When Ti3Al (space group #139) (using the Ti3In cell parameters) is calculated with r2SCAN, the resistivity at 300 K is 55.3 μΩ cm. When unstrained Ti3Al (P63/mmc) is measured, the resistivity is 118 μΩ cm (295 K).
We ran PBEsol on ordered PbS0.2Se0.8 (space group #160) (using the Hg5SSe4 cell parameters) (remark: without LO-TO splitting) and found that its highest zone-center phonon is 242 cm-1.
When Sn2Ge9Pb (space group #156) is calculated with GFN1-xTB (tight binding), the volume is 26.9 Å³/atom.
We ran GFN1-xTB (tight binding) on ordered WS0.75Se1.25 (space group #156) (remark: doubtful: it relaxed to a cell whose proportions differ from the given one's by over 8%; without LO-TO splitting) and found that its highest zone-center phonon is 417 cm-1.
When ordered Ga0.75Al0.25P (space group #115) (under biaxial strain of +1.5% in the (001) plane, other dimensions fixed) is calculated with DD-r2SCANH, the theoretical smallest direct gap is 2.290 eV.
We ran MACE-MPA-0 (machine-learned potential) on ordered KRbSe0.5Te0.5 (space group #160) and found that its formation energy is -1.05 eV/atom.
When Mg3Hf4Zr2N3 (space group #2) is calculated with r2SCAN (remark: doubtful), the energy of mixing from MgZr2N and MgHf2N in the C2/m structure is -1.652 meV/atom.
We ran r2SCAN on Er2BiN2 (space group I4/mmm) and found that its magnetic moment is 1.23 μB/atom.
When Cd5ZnSeS3Te2 (space group #8) is calculated with HSE06, the lowest optical phonon at the zone centre (negative if imaginary) is 35.65 cm⁻¹.
We ran PBEsol on LaInCN2O2 (space group #156) and found that its theoretical smallest direct gap is 2.594 eV.
We ran r2SCAN on RbKAuBi (space group #11) and found that its theoretical smallest direct gap is 1.225 eV.
When IrRuGe (space group #189) is calculated with SevenNet-l3i5 (machine-learned potential), the lowest optical phonon at the zone centre (negative if imaginary) is 37.70 cm⁻¹.
When MgZrRhIn (space group #216) is calculated with PET-OMat-S (machine-learned potential), the bulk modulus is 105 GPa.
We ran r2SCAN+D4+SOC on ordered AgSbSe0.5S2.5 (space group #8) (remark: doubtful: it includes the strain energy of another functional's geometry) and found that its formation energy is -0.11 eV/atom.
When wurtzite BeSe (space group P63mc) (+3% biaxial strain in the (11-20) plane) is calculated with GLLB-SC, the theoretical band gap is 4.79 eV. As measured, unstrained BeSe (F-43m) has a band gap of 4.0 eV.
When CaSc2Rh3 (space group #123) is calculated with PBEsol (remark: without LO-TO splitting), the highest zone-center phonon is 301 cm-1.
When LiCdIrH6 (space group #216) is calculated with PBEsol, the elastic constant C44 is 31.28 GPa, the Poisson's ratio (Hill average) is 0.314, the longitudinal speed of sound in a polycrystal is 3.944 km/s, the transverse speed of sound in a polycrystal is 2.053 km/s and the elastic Debye temperature is 335.6 K.
When SrCa2Te3 (space group #164) is calculated with GAM (remark: without LO-TO splitting), the highest zone-center phonon is 199 cm-1.
We ran BLYP on Hf2AlN (space group #166) and found that its formation energy is -1.00 eV/atom.
When ZrAgCd2 (space group #123) is calculated with PBEsol, the bulk modulus is 98 GPa.
We ran r2SCAN on In3P2As (space group #164) (+0.5% uniaxial deformation along [0001]) and found that its density of states within about 0.2 eV of the Fermi level is 0.450 states/eV per atom, its Drude plasma energy (mean over directions) is 5.793 eV, its Drude plasma energy (in the basal plane) is 5.880 eV, its Drude plasma energy (along c) is 5.613 eV, its resistivity times mean free path, ρλ (mean over directions) is 11.95 10⁻¹⁶ Ω m² and its resistivity times mean free path, ρλ (in the basal plane) is 11.68 10⁻¹⁶ Ω m².
When PtIr2Cu3 (space group #187) is calculated with HSE06, the density of states within about 0.2 eV of the Fermi level is 0.592 states/eV per atom.
When FrAu2CuSe2 (space group #12) (+1% uniaxial deformation along [010]) is calculated with DSH, the theoretical smallest direct gap is 3.357 eV.
We ran r2SCAN on TiNbNi2Zn2 (space group #164) (-1% uniaxial deformation along [1-100]) and found that its lattice constant a is 4.226 Å, its lattice constant c is 5.124 Å, its density is 8.094 g/cm³, its mean distance to the nearest neighbour is 2.477 Å, its shortest distance from Ti to its first shell of neighbours is 2.562 Å and its longest distance from Ti to its first shell of neighbours is 2.783 Å.
When rocksalt MgSe (space group #225) is calculated with GW (G₀W₀@PBE), the theoretical smallest direct gap is 3.856 eV. When MgSe (zinc blende, F-43m) is measured, the band gap is 4.05 eV (300 K).
When VPt2S6 (space group #12) is calculated with r2SCAN (remark: doubtful: the run may have ended in a false, metastable or unconverged electronic or spin state), the magnetic moment is 0.11 μB/atom.
When Cr2IrAu5 (space group I4/mmm) is calculated with PET-OMat-S (machine-learned potential), the lowest optical phonon at the zone centre (negative if imaginary) is 47.13 cm⁻¹.
When HfNiBi (space group #216) (under biaxial strain of +3% in the (110) plane) is calculated with WC, the density of states within about 0.2 eV of the Fermi level is 0.620 states/eV per atom and the mean Fermi velocity is 4.479 10⁵ m/s.
When ordered Mg0.4Zn0.6O (space group #119) is calculated with r2SCAN, the theoretical smallest direct gap is 1.902 eV. Measurements on Mg0.4Zn0.6O (alloy, wurtzite, P63mc) find an optical gap of 4.35 eV (film, 298 K, direct-gap plot, excitonic edge, barrier layer, optical transmittance).
When V7Re (space group #139) is calculated with WC, the theoretical band gap is 0.00 eV.
We ran optB88-vdW on RbTaSI4 (space group #5) (remark: doubtful) and found that its hole mass (harmonic mean over directions) is 1.194 m_e.
When Mg2PI (space group #160) is calculated with PET-OMAD-S (machine-learned potential) (remark: doubtful: the cell is unstable against strain in DFT), the elastic constant C11 is 88.80 GPa, the elastic constant C12 is 27.22 GPa, the elastic constant C13 is 8.25 GPa, the elastic constant C33 is 70.03 GPa and the elastic constant C44 is -64.93 GPa.